Computed values

Task: estimate the BEEF-vdW result for YTi5Al4 (space group P4/mmm).
Answer: DOS within ~0.2 eV of E_F 1.080 states/eV per atom

Q: What does PBEsol give for tetragonal diplatinum silicide (+1% strain applied along the [001] axis)?
A: The DOS within ~0.2 eV of E_F is 0.244 states/eV per atom, the Fermi-surface average of v_F is 10.79 10⁵ m/s, the direction-averaged Drude plasma frequency is 7.303 eV, the Drude ħω_p (ab-plane component) is 6.107 eV, the free-carrier plasma energy in the c direction is 9.243 eV and the direction-averaged ρλ is 10.79 10⁻¹⁶ Ω m².

Task: estimate the r2SCAN result for B1 scandium monosulfide (+2.4% strain applied along the [110] axis).
Answer: lowest q = 0 optical phonon frequency ν_opt (minus sign if imaginary) 302.9 cm⁻¹

Task: estimate the DD-PBE0 result for CaS (space group P63/mmc) (+1% uniaxial strain along [11-20]).
Answer: theoretical bandgap energy 3.98 eV
As measured, unstrained CaS (Fm-3m) has a band gap of 4.41 eV.

Q: What does PBEsol give for Sc4HfTaCo6 (space group I4/mmm)?
A: The lowest q = 0 optical phonon frequency ν_opt (minus sign if imaginary) is 81.70 cm⁻¹.

Task: estimate the HSE06 result for Y4GaN5 (space group Immm) (using the Sc4GaN5 cell parameters).
Answer: theoretical bandgap energy 1.11 eV

Task: estimate the r2SCAN result for Co2PtNiAlSi (space group I212121) (-0.5% biaxial strain in the (100) plane).
Answer: DOS within ~0.4 eV of E_F 0.829 states/eV per atom, total energy per atom referenced to zero strain 0.571 meV atom⁻¹ and average in-plane normal stress (+ tensile, − compressive) -1.407 GPa

Q: What does optB88-vdW give for ordered Si0.625Ge0.375 (space group P1)?
A: The theoretical bandgap energy is 0.00 eV.

Task: estimate the r2SCAN result for Re2FeAl (space group Pmmm) (remark: doubtful).
Answer: maximum zone-centre phonon frequency ω_max of the modelled cell 385.4 cm⁻¹

Task: estimate the HSE06 result for SrZnO2 (strontium zinc oxide) (space group Pnma).
Answer: theoretical bandgap energy 3.85 eV
Measurements on SrZnO2 (Pnma) find a band gap of 3.95 eV (nanostructure, optical absorption edge).

Task: estimate the MS-B86bl result for BaYAu2 (space group P4/mmm).
Answer: volume per atom 27.2 Å^3/atom

Task: estimate the r2SCAN result for BaMgO2 (space group P3121) (remark: without LO-TO splitting).
Answer: highest Γ-point phonon frequency 637 cm⁻¹

Task: estimate the PET-OMat-S (machine-learned potential) result for Ba2CrSbO6 (space group Fm-3m).
Answer: B_0 139 GPa

Q: What does HSE06 give for Cs2H2FBr3 (space group Fmm2)?
A: The theoretical bandgap energy is 5.15 eV.

Q: What does vdW-DF give for Zr3NbPd8 (space group C2/m) (remark: doubtful: it includes the strain energy of another functional's geometry)?
A: The ΔE_f is -0.63 eV atom⁻¹.

Q: What does PBEsol give for K2Li2TiTe4 (space group C222)?
A: The harmonic average of the effective mass of holes over crystal directions is 0.546 m_e, the G_Hill is 7.02 GPa, the VRH Young's modulus is 18.20 GPa, the Voigt-Reuss-Hill Poisson ratio ν_VRH is 0.296 and the longitudinal wave velocity of the polycrystalline aggregate is 2.529 km s⁻¹.

Q: What does PET-OMAD-S (machine-learned potential) give for ZrIrBi (space group F-43m)?
A: The ΔE_f is -0.63 eV atom⁻¹.

Q: What does r²SCAN+rVV10 give for TiMn2S6 (space group P-3m1) (remark: without LO-TO splitting)?
A: The highest Γ-point phonon frequency is 405 cm⁻¹.

Q: What does PBEsol give for V4ZnAlC2 (space group P-6m2)?
A: The C33 is 303.7 GPa, the C44 is 121.0 GPa, the Voigt-Reuss-Hill Poisson ratio ν_VRH is 0.219, the longitudinal wave velocity of the polycrystalline aggregate is 7.762 km s⁻¹, the v_t (polycrystal) is 4.656 km s⁻¹ and the Debye temperature (elastic) is 675.9 K.

Q: What does HSE06 give for Sc6NiRu2Ir3 (space group C2/m)?
A: The DOS within ~0.4 eV of E_F is 0.272 states/eV per atom.

Q: What does LDA give for Ag2SnSTe2 (space group Cmc21)?
A: The volume per atom is 28.7 Å^3/atom.

Task: estimate the vdW-DF3-opt1 result for wurtzite boron arsenide (space group P63mc).
Answer: theoretical bandgap energy 1.12 eV
As measured, BAs (F-43m) has a band gap of 1.8 eV (approximate value).

Q: What does AM05 give for Ga2Ge2O7 (space group C2/m)?
A: The theoretical E_g^dir is 2.716 eV.

Q: What does PET-OMAD-S (machine-learned potential) give for ordered BeSnP0.5As1.5 (space group C2) ((001) in-plane biaxial strain of +3%) (remark: without LO-TO splitting)?
A: The highest Γ-point phonon frequency is 516 cm⁻¹.